Crystal & Symmetry & Case & Method & Remark & Volume [Å^3/atom] & measured \\
\hline
ordered Si$_{0.5}$Sn$_{0.5}$ & P6$_3$mc & - & PBE & - & 27.9 & - \\
Hg$_3$SeTe$_5$Zn$_3$ & P3m1 & - & revPBE & - & 33.7 & - \\
O$_5$TaV & Cmmm & at 1.5 GPa & PBEsol & - & 16.9 & O5TaV (Pnma) at ambient pressure: volume 16.19 Å³/atom (diffraction) \\
wurtzite Si$_{0.5}$Ge$_{0.5}$ & P6$_3$mc & +2.4% uniaxial strain along [11-20] & r²SCAN & - & 21.8 & - \\
Ga4PAsSb2 & P1 & Cm order with 54% unlike pairs & SevenNet-l3i5 (machine-learned potential) & - & 25.6 & - \\
Ag$_3$Au$_3$GaSb & R3m & - & PBE & - & 19.0 & - \\
MgHgAl4O8 & F-43m & - & PBEsol & - & 10.2 & - \\
In$_2$N$_5$Sc$_2$Y & R3m & - & LDA & - & 12.1 & - \\
ordered MoS$_{1.5}$Te$_{0.5}$ & P3m1 & - & PET-OMAD-S+D3(BJ) (machine-learned potential) & - & 17.7 & - \\
Au$_2$HgPb & P$\bar{6}$m2 & at 0.5 GPa & PBE & - & 24.2 & - \\
AgO$_3$S & P2$_1$/m & - & PBE+D3(BJ) & - & 12.8 & - \\
Al4HfZrC5 & R3m & at 1.5 GPa & PET-OMAD-S (machine-learned potential) & - & 11.7 & - \\
BaZrS2 & R-3m & +1.5% uniaxial strain along [1-100] & SevenNet-l3i5 (machine-learned potential) & - & 23.7 & - \\
O$_4$TiW & Cmmm & - & PET-OMat-S (machine-learned potential) & doubtful: it relaxed to a cell whose proportions differ from the given one's by over 8% & 11.5 & - \\
BSb & P63/mmc & - & r2SCAN+rVV10 & - & 23.4 & - \\
Al$_4$AuCu & Cccm & +1.2% uniaxial strain along [100] & MACE-MPA-0 (machine-learned potential) & - & 16.4 & - \\
rhombohedral BaO$_3$Ti & - & -1% biaxial strain in the (0001) plane & PET-OMat-S (machine-learned potential) & - & 13.3 & unstrained BaO3Ti (R3m): volume 12.84 Å³/atom (diffraction) \\
ordered Cd$_{0.5}$Hg$_{0.5}$S$_{0.5}$Se$_{0.5}$ & P3m1 & - & PBE & - & 28.4 & - \\
HORb & P2$_1$/m & - & PET-OMAD-S (machine-learned potential) & - & 16.5 & - \\
Br$_6$Cs$_2$InSc & Fm$\bar{3}$m & - & PBE & - & 39.9 & - \\
InGaTe2 & P-6m2 & - & r2SCAN+D3(BJ) & - & 32.7 & - \\
3C-CSi & - & +3.6% uniaxial strain along [110] & PBEsol+D3(BJ) & - & 10.5 & unstrained CSi (F-43m): volume 10.35 Å³/atom (diffraction) \\
CoIn$_9$KNi & P$\bar{6}$m2 & +1.2% biaxial strain in the (10-10) plane & PBEsol & - & 23.4 & - \\
CdZnW2O8 & P2 & -0.8% uniaxial strain along [001] & PBE & - & 12.3 & - \\